DFT results

1. Rb2S3 (Cmc21): a photovoltaic cell's simulation (drift-diffusion, with HSE06's gap and AMSET on r²SCAN's bands) photovoltaic efficiency η in sunlight 4.99 %, fill factor (FF) under sunlight 69 %, short-circuit responsivity under the solar spectrum 47 mA/W, PV cell open circuit voltage under solar irradiation 1.54 V
2. CoIn<sub>2</sub> (Fddd, no. 70): DFT (PBEsol) volume per atom 17.7 Å^3/atom; vs expt.: volume 18.46 Å³/atom (diffraction)
3. MgZr4Co2In4 (P2/m): DFT (r2SCAN) density 7.17 g/cc, energy above the convex hull of competing phases 39 meV atom⁻¹, cohesive energy (E<sub>coh</sub>) 4.30 eV per atom, DOS at the Fermi level 0.52 per eV per atom
4. CuTiF<sub>6</sub> (P-1, no. 2): r²SCAN+U+rVV10 volume per atom 12.0 Å^3/atom
5. BaSrSiSe<sub>4</sub> (P2<sub>1</sub>/m, no. 11), (0 1 0) slab: r²SCAN+rVV10 surface formation energy 0.43 J m-2
6. B33 HfNi (Cmcm, no. 63), (0 1 0) slab, treated as non-magnetic: DFT (r2SCAN) workfunction 3.97 eV
7. As4S5 (P21/m), scheme: MBD, parts: molecules: HSE06+TS (on r²SCAN+rVV10's structures) TS-corrected HSE06 lattice energy E<sub>latt</sub> 108.1 kJ mol⁻¹
8. In<sub>8</sub>Bi<sub>7</sub>Sb (F-43m, no. 216): r²SCAN+rVV10 modulus of rigidity (G) 17.3 GPa, E 45 GPa
9. PdP<sub>2</sub> (C2/c, no. 15): hybrid DFT (HSE06) theoretical VBM–CBM gap 1.00 eV; vs expt.: band gap 0.65 eV
10. SnTe<sub>5</sub> (P2/m, no. 10): DFT (PBEsol) formation energy -0.06 eV per atom
11. MnFeGa (Pnma, no. 62): DFT (r2SCAN) magnetic moment per atom 1.91 μ_B/atom
12. Mg<sub>3</sub>Te<sub>2</sub>Se (Cc, no. 9): r²SCAN+rVV10 density 3.67 g/cc, energy above the convex hull of competing phases 18 meV atom⁻¹, cohesive energy (E<sub>coh</sub>) 3.35 eV per atom
13. Li<sub>2</sub>BaTe<sub>2</sub> (Pnma, no. 62): hybrid DFT (HSE06) theoretical VBM–CBM gap 2.47 eV
14. LiScSb (P4/nmm, no. 129): DFT (r2SCAN) bulk modulus K 57 GPa
15. ordered ZnSnAs<sub>1.5</sub>P<sub>0.5</sub> (C2, no. 5), (1 0 0) slab: r²SCAN+rVV10 (remark: may be polar) surface formation energy 1.09 J m-2
16. ScBC (Cmcm, no. 63): the RPA on formation and cohesion (on r²SCAN's orbitals) ACFDT-RPA formation energy -0.60 eV per atom, RPA cohesive energy 6.15 eV per atom
17. C<sub>4</sub>HN<sub>5</sub> (P2<sub>1</sub>/c, no. 14): evGW0 from r²SCAN evGW0 direct band gap 7.29 eV
18. CrZrN<sub>2</sub> (Pnma, no. 62): DFT (r2SCAN) formation energy -1.38 eV per atom
19. BaRh<sub>5</sub>As<sub>3</sub> (Cmcm, no. 63), (0 2 1) slab: DFT (r2SCAN) surface formation energy 1.34 J m-2
20. BeB<sub>2</sub>C<sub>2</sub> (Pmmn, no. 59): r²SCAN+rVV10 volume per atom 7.8 Å^3/atom
21. AlAsO<sub>4</sub> (I4<sub>1</sub>md, no. 109), (3 1 0) slab: DFT (r2SCAN) surface formation energy 1.33 J m-2
22. Sr2NBr (R-3m): DFT (r2SCAN) modulus of rigidity (G) 31 GPa, E 77 GPa
23. Ti<sub>6</sub>GaSb (Pm-3, no. 200): DFT (r2SCAN) formation energy -0.38 eV per atom
24. Ra<sub>2</sub>IrO<sub>5</sub> (Pnma, no. 62), (0 0 1) slab: r²SCAN+rVV10 surface formation energy 0.58 J m-2